Simulation summary

Q: What does r2SCAN give for TiCoGe [P6<sub>3</sub>/mmc] (constrained to the MnCoGe lattice) (remark: without LO-TO splitting)?
A: The highest-frequency Γ mode without LO–TO splitting is 330 cm^-1.

Q: What does CHGNet 0.3.0 (machine-learned potential) give for Mg₂EuAs₂ [P3̄m1, #164] (-1.5% biaxial strain parallel to (0001), zero out-of-plane strain) (remark: without LO-TO splitting)?
A: The highest-frequency Γ mode without LO–TO splitting is 242 cm^-1.

Q: What does PET-OMat-S (machine-learned potential) give for BaSrBeAs<sub>2</sub> [Cmc2<sub>1</sub>] (remark: without LO-TO splitting)?
A: The highest-frequency Γ mode without LO–TO splitting is 496 cm^-1.

Task: estimate the PET-OMat-S (machine-learned potential) result for SrPtZn2 [R3m] (remark: without LO-TO splitting).
Answer: highest-frequency Γ mode without LO–TO splitting 195 cm^-1

Q: What does LDA give for Rb<sub>4</sub>HClBr<sub>2</sub> [P2/m] (ε_[001] = -3%, uniaxial) (remark: without LO-TO splitting)?
A: The highest-frequency Γ mode without LO–TO splitting is 409 cm^-1.

Task: estimate the r2SCAN+rVV10 result for Ge<sub>2</sub>S<sub>3</sub>Se [Pm] (remark: without LO-TO splitting).
Answer: highest-frequency Γ mode without LO–TO splitting 380 cm^-1

Task: estimate the HSE06 result for Ba<sub>2</sub>SrCaS<sub>4</sub> [P2/m] (remark: without LO-TO splitting).
Answer: highest-frequency Γ mode without LO–TO splitting 251 cm^-1

Q: What does MACE-MPA-0 (machine-learned potential) give for RuNi<sub>2</sub>Cu [P-6m2] (remark: without LO-TO splitting)?
A: The highest-frequency Γ mode without LO–TO splitting is 239 cm^-1.

Task: estimate the MACE-MPA-0+D3(BJ) (machine-learned potential) result for BeZnI3Br [P1] (remark: without LO-TO splitting).
Answer: highest-frequency Γ mode without LO–TO splitting 458 cm^-1

Task: estimate the HSE06 result for LaCrSi<sub>2</sub> [Cmcm] (remark: not the ground state; without LO-TO splitting).
Answer: highest-frequency Γ mode without LO–TO splitting 389 cm^-1

Q: What does rVV10 give for I-copper tungsten sulfide [I-42m] (remark: without LO-TO splitting)?
A: The highest-frequency Γ mode without LO–TO splitting is 436 cm^-1.

Task: estimate the HSE06 result for Fr<sub>2</sub>CuAgTiSe<sub>4</sub> [C222] (remark: without LO-TO splitting).
Answer: highest-frequency Γ mode without LO–TO splitting 337 cm^-1

Q: What does HSE06 give for YCrSi [P4/nmm] (remark: not the ground state; doubtful; without LO-TO splitting)?
A: The highest-frequency Γ mode without LO–TO splitting is 399 cm^-1.

Q: What does PBEsol give for Ag<sub>2</sub>CaGeCl<sub>6</sub> [R3] (remark: without LO-TO splitting)?
A: The highest-frequency Γ mode without LO–TO splitting is 238 cm^-1.

Task: estimate the PBEsol result for Al₂GaInN₄ [No. 82] (+3% biaxial strain parallel to (001), zero out-of-plane strain) (remark: without LO-TO splitting).
Answer: highest-frequency Γ mode without LO–TO splitting 648 cm^-1

Q: What does HISS give for SrMgZnGa<sub>2</sub> [I-4m2] (at 2 GPa) (remark: without LO-TO splitting)?
A: The highest-frequency Γ mode without LO–TO splitting is 256 cm^-1.

Task: estimate the r2SCAN result for lithium peroxide (LiO) [P4<sub>2</sub>/mnm] (ε_[100] = +0.8%, uniaxial) (remark: without LO-TO splitting).
Answer: highest-frequency Γ mode without LO–TO splitting 875 cm^-1
Measurements on unstrained LiO (P63/mmc) find a highest zone-centre phonon of 790 cm⁻¹ (powder, Raman).

Q: What does HISS give for B2 CoFe [Pm-3m] (under biaxial strain of +1.2% in the (110) plane) (remark: without LO-TO splitting)?
A: The highest-frequency Γ mode without LO–TO splitting is 287 cm^-1.

Q: What does PBEsol give for Ta₂MoCN₂ [Ama2, orthorhombic] (remark: without LO-TO splitting)?
A: The highest-frequency Γ mode without LO–TO splitting is 750 cm^-1.

Q: What does r2SCAN give for In<sub>2</sub>AlNAs<sub>2</sub> [P3m1] (remark: without LO-TO splitting)?
A: The highest-frequency Γ mode without LO–TO splitting is 508 cm^-1.

Q: What does PET-OMAD-S (machine-learned potential) give for Ga<sub>4</sub>BP<sub>4</sub>Sb [R3m] (at 9 GPa) (remark: without LO-TO splitting)?
A: The highest-frequency Γ mode without LO–TO splitting is 595 cm^-1.

Q: What does PBEsol give for Al<sub>6</sub>PAs<sub>5</sub> [C222] (remark: without LO-TO splitting)?
A: The highest-frequency Γ mode without LO–TO splitting is 415 cm^-1.

Q: What does PBEsol give for TaNbAsP [Pc] (+1% biaxial strain in the (010) plane) (remark: without LO-TO splitting)?
A: The highest-frequency Γ mode without LO–TO splitting is 371 cm^-1.

Q: What does r2SCAN give for HfTi2SiC4 [P3m1] (remark: without LO-TO splitting)?
A: The highest-frequency Γ mode without LO–TO splitting is 827 cm^-1.